First-principles data

In3GaP4 [P-43m] by r2SCAN+rVV10 → average volume per atom 24.0 Å³ per atom
Mn6InSb [P-6m2], FM ordering by GGA-PBE → average volume per atom 13.8 Å³ per atom
CoNiGeSi [P2_1] by GGA-PBE → average volume per atom 11.9 Å³ per atom
R8 Si [R-3] by GGA-PBE → average volume per atom 18.3 Å³ per atom [experiment: Si (Fd-3m): volume 20.02 Å³/atom (300 K, diffraction)]
W2Se3S [Cm], -3% biaxial strain in the (100) plane by optB88-vdW → average volume per atom 19.8 Å³ per atom
ordered Ta0.25Nb0.75P [C2], (001) in-plane biaxial strain of -3% by GGA-PBEsol → average volume per atom 14.8 Å³ per atom
BaCaMg4As4 [P2/m] by PET-OMat-S (machine-learned potential) → average volume per atom 25.8 Å³ per atom
Si5C7 [Amm2], at 2 GPa by rev-vdW-DF2 → average volume per atom 12.4 Å³ per atom
Ba4InNbO8 [C2/m] by r²SCAN → average volume per atom 16.6 Å³ per atom
Y2O3 [R-3], P = 2 GPa by GGA-PBEsol → average volume per atom 14.9 Å³ per atom [experiment: Y2O3 (Ia-3) at ambient pressure: volume 14.91 Å³/atom (diffraction)]
BaSrMo2O6 [P4/mmm], (001) in-plane biaxial strain of -3.6% by GGA-PBEsol → average volume per atom 12.0 Å³ per atom
Pb3HfTi2O9 [P4/mmm] by GGA-PBE → average volume per atom 13.1 Å³ per atom
tetragonal HfO2, (110) in-plane biaxial strain of -2% by GGA-PBEsol → average volume per atom 10.4 Å³ per atom [experiment: unstrained HfO2 (P21/c): volume 11.53 Å³/atom (diffraction)]
HfZrTiN3 [P-3m1], P-3m1 ordered phase, 33% dissimilar pairs by PET-OMAD-S (machine-learned potential) → average volume per atom 10.8 Å³ per atom
AgIn2 [C2/m] by PET-MAD-S 1.6 (machine-learned potential) (remark: doubtful) → average volume per atom 22.5 Å³ per atom [experiment: AgIn2 (I4/mcm): volume 22.17 Å³/atom (diffraction)]
Al2CH2 [I-4m2] by PET-OMat-S (machine-learned potential) → average volume per atom 12.7 Å³ per atom
Ge2SiN4 [P2_1/m], under uniaxial strain of +2% in the [100] direction by GGA-PBEsol → average volume per atom 12.0 Å³ per atom
GeSi5 [P3m1] by PET-MAD-S 1.6 (machine-learned potential) → average volume per atom 20.6 Å³ per atom
ZrS2 [Fm-3m] by PW91 → average volume per atom 20.5 Å³ per atom
rock-salt SiC [Fm-3m], +2% biaxial strain in the (001) plane by non-SCC DFTB (tight binding) → average volume per atom 11.8 Å³ per atom [experiment: unstrained SiC (R3m): volume 10.35 Å³/atom (diffraction)]
Zr5CuSn3 [P6_3/mcm], under uniaxial strain of +3% in the [0001] direction by PET-OMat-S (machine-learned potential) → average volume per atom 21.6 Å³ per atom
trigonal Se [P3221], +2.4% biaxial strain in the (0001) plane by r2SCAN+D3(BJ) → average volume per atom 27.6 Å³ per atom [experiment: unstrained Se (P3121): volume 26.10 Å³/atom (diffraction)]
RuCo4Si10 [Immm], (001) in-plane biaxial strain of -1.5% by GGA-PBE → average volume per atom 13.1 Å³ per atom
TlSnF3 [Pm-3m], at 3 GPa by SevenNet-l3i5 (machine-learned potential) → average volume per atom 19.7 Å³ per atom
Mn2NiAu [P4/mmm] by PET-OMat-S (machine-learned potential) → average volume per atom 14.3 Å³ per atom
Na2Ca2V3O10 [I4/mmm] by PBE+U → average volume per atom 11.6 Å³ per atom
BN [F-43m] by PET-OMat-S+D3(BJ) (machine-learned potential) → average volume per atom 5.9 Å³ per atom [experiment: volume 5.91 Å³/atom (diffraction)]
Lu2Si2O7 [C2/m] by GGA-PBEsol → average volume per atom 12.6 Å³ per atom [experiment: volume 12.51 Å³/atom (293 K, diffraction)]
Mg2FeVO6 [P4/mmm] by GGA-PBEsol → average volume per atom 10.0 Å³ per atom
MgBr2 [P63/mmc] by vdW-DF-cx → average volume per atom 32.2 Å³ per atom
ordered Sn0.25Ge0.75 [P-4m2] by PET-OMAD-S (machine-learned potential) → average volume per atom 25.6 Å³ per atom
Cs2ZnSeSO6 [R-3m] by DFT-LDA → average volume per atom 15.7 Å³ per atom